First-principles data

DFT (PBEsol) predicts that CaPbSe2 (P4/mmm, No. 123) (at the lattice parameters of SrPbSe2) (remark: without LO-TO splitting) has an ω_max(Γ) of 132 1/cm.
DFT-LDA gives AlAs (P42/mnm, No. 136) (uniaxially strained by -2.4% along [110]) an E_strained − E_unstrained of 2.931 meV/atom and a σ (uniaxial, tension positive) of -1.596 GPa.
DFT (PBEsol) gives Y2VBiO8 (I-4m2, No. 119) (remark: without LO-TO splitting) an ω_max(Γ) of 862 1/cm.
M08-SO gives Li5NCl2 (Immm, No. 71) a computed Eg^dir of 5.349 eV.
WC predicts that NbAu2 (I4/mmm) has a V/N of 17.2 Å^3/atom. When NbAu2 (P6/mmm) is measured, the volume is 16.69 Å³/atom (diffraction).
TASK predicts that GeSiS4 (I-4, No. 82) has an electron band mass of 0.97 m0.
PET-OMat-S (machine-learned potential) predicts that BaAgGa (P4/nmm, No. 129) has a heat of formation of -0.31 eV per atom.
r2SCAN meta-GGA predicts that TaMo3 (Immm, No. 71) has an a-axis length of 3.183 Å, a b of 4.502 Å, a c lattice constant of 9.012 Å, a ρ of 12.06 g cm⁻³, a nearest-neighbor distance averaged over all atoms of 2.737 Å and a shortest Ta–X distance (X in the first shell) of 2.757 Å.
r2SCAN meta-GGA gives Sc2InAlN4 (R3m, No. 160) an a-axis length of 3.140 Å, a c lattice constant of 30.69 Å, a ρ of 5.471 g cm⁻³ and a nearest-neighbor distance averaged over all atoms of 2.193 Å.
PET-OMat-S (machine-learned potential) gives Ca2Rh3 (Immm) a V/N of 20.5 Å^3/atom.
PET-OMat-S (machine-learned potential) predicts that ScSnTe (P4/nmm) (at 2 GPa) has a lowest zone-centre optic mode frequency (negative when imaginary) of 40.50 1/cm.
HSEsol predicts that C15b Laves phase MgCu4Sn (ε_biax = +2% in the (001) plane) has a density of states within about 0.2 eV of the Fermi energy of 0.121 states/eV per atom, an E_strained − E_unstrained of 6.199 meV/atom and a half-trace of the in-plane stress tensor (compression negative) of 3.392 GPa.
HSE06 hybrid DFT gives GaPO4 (C2221) a computed bandgap energy of 6.61 eV. Experiment gives GaPO4 (P3121) a band gap of 7.1 eV.
rev-vdW-DF2 gives Zr3Ni (P4/mmm, No. 123) a heat of formation of -0.23 eV per atom.
HSE06 hybrid DFT gives InAl4As3P2 (Imm2, No. 44) a computed bandgap energy of 1.91 eV.
HSE03+SOC predicts that Cd3Zn2S5 (I-4m2) has a computed bandgap energy of 2.21 eV.
DFT (PBEsol) predicts that Hg4SSeTe2 (I-42m, No. 121) has a heat of formation of -0.16 eV per atom.
HSE06 hybrid DFT gives Sr6Ca2N4Se (R3m, No. 160) a V/N of 26.7 Å^3/atom.
r2SCAN meta-GGA predicts that Cs2Sn2Br3Cl2I (Amm2) has a heat of formation of -1.48 eV per atom.
evGW0@r²SCAN gives Cd3ZnTe4 (P-4m2) a computed bandgap energy of 1.82 eV.
MACE-MPA-0 (machine-learned potential) predicts that K2SeSO5 (P1) has a lowest zone-centre optic mode frequency (negative when imaginary) of 48.69 1/cm.
DFT (PBEsol) predicts that CaAgRhH6 (F-43m, No. 216) has a B0 of 65 GPa.
HSE06 hybrid DFT predicts that Zr3C2 (P-3m1, No. 164) has a B0 of 151 GPa.
PET-OMat-S (machine-learned potential) predicts that Zn4TaNbN6 (C2, No. 5) (remark: without LO-TO splitting) has an ω_max(Γ) of 761 1/cm.
PET-OMat-S+D3(BJ) (machine-learned potential) gives MgB2S4 (I4/m, No. 87) a heat of formation of -0.74 eV per atom.
r²SCAN+rVV10 predicts that RbWF6 (R-3, No. 148) (remark: doubtful: the cells may be in different spin or electronic states, so their differences needn't come from the stated change) has a density of states within about 0.2 eV of the Fermi energy of 1.902 states/eV per atom.
GFN1-xTB (tight binding) gives Ga3AlNAs3 (Pm, No. 6) a lowest zone-centre optic mode frequency (negative when imaginary) of 40.72 1/cm.
r²SCAN+rVV10 predicts that VMnIrNi (Pmmm, No. 47) (uniaxially strained by +2% along [100]) (remark: doubtful) has a V/N of 12.7 Å^3/atom.
r²SCANh gives CsRbKSb (F-43m, No. 216) a computed bandgap energy of 1.84 eV.
PET-OMat-S (machine-learned potential) predicts that Ti3Sn (Pm-3n) has a lowest zone-centre optic mode frequency (negative when imaginary) of 78.99 1/cm.
r2SCAN meta-GGA predicts that baddeleyite-type HfO2 has an a-axis length of 5.114 Å, a b of 5.182 Å, a c lattice constant of 5.295 Å, a ρ of 10.10 g cm⁻³, a nearest-neighbor distance averaged over all atoms of 2.074 Å and a lattice parameter β (conventional cell) of 99.47 °. As measured, it has a = 5.117, b = 5.175, c = 5.291 Å (on the paper's own axes) and a density of 10.108 g/cm³ (monoclinic, baddeleyite type, 298 K, X-ray density).
r2SCAN meta-GGA gives D022 TiAl3 (I4/mmm, No. 139) a phonon-limited basal-plane resistivity at 300 K of 9.253 μΩ cm, an e-ph resistivity at 300 K (I ∥ c) of 10.08 μΩ cm, a λep of 0.169 and an electronic mean free path ℓ at 300 K of 16.01 nm. In experiments on TiAl3 (I4/mmm), the resistivity is 20 μΩ cm (film, approximate value).